crystal & symmetry & case & measured & method & remark & result \\
\hline
Zr$_5$Sc$_5$N$_4$ & P$\bar{3}$m1 & - & - & GGA-PBEsol & - & bulk modulus 124 GPa \\
In$_4$S$_3$ & Pnnm & - & - & r²SCAN+rVV10 & - & ΔH$_f$ -0.59 eV atom⁻¹ \\
W$_6$Zn$_5$K$_4$O$_{25}$ & R3 & - & - & r²SCAN & - & calculated smallest direct band-gap energy E$_g$,dir 4.05 eV \\
Al$_8$AgY$_{23}$O$_{48}$ & P1 & - & - & r²SCAN & - & magnetization M 0.00 μB/atom \\
Ca5Si2IF & I4/mcm & - & - & r²SCAN & - & magnetization M 0.00 μB/atom \\
Hf$_2$CN & R$\bar{3}$m & - & - & r²SCAN & - & E$_{surf}$ for the lowest-energy termination of the most easily formed face in the C-rich limit 1.77 J m⁻²; work function Φ for the most stable facet and termination at the C-rich limit 2.68 eV \\
Rb2SnNb4B8O24 & P1 & - & - & r²SCAN & - & theoretical density 3.47 g/cm^3; energy of cohesion 6.42 eV atom⁻¹ \\
GaInZnON$_2$ & Cc & - & - & r²SCAN & - & bulk modulus 154 GPa \\
Ir7Al6Si8 & Im-3m & - & - & r²SCAN & - & modulus of elasticity in shear 87 GPa; Young's modulus (Y) 227 GPa \\
nitratine (NaNO3) & R-3c & - & volume 12.48 Å³/atom (293 K, diffraction) & r²SCAN+rVV10 & - & mean atomic volume 11.8 Å³ per atom \\
AlPmO$_3$ & Pnma & interstitial hydrogen atom (H$_{\mathrm{i}}$) & - & r²SCAN & 4f moments left out & H–host binding energy for a single guest atom -3.63 eV; relaxation volume of one H interstitial 3.9 Å3; M$_{tot}$(host cell + one H atom) − M$_{tot}$(host cell) 1 μ_B \\
Al$_5$Ga$_4$Co$_{10}$Mn & I4/m & - & - & r²SCAN & - & modulus of elasticity in shear 109 GPa; Young's modulus (Y) 271 GPa \\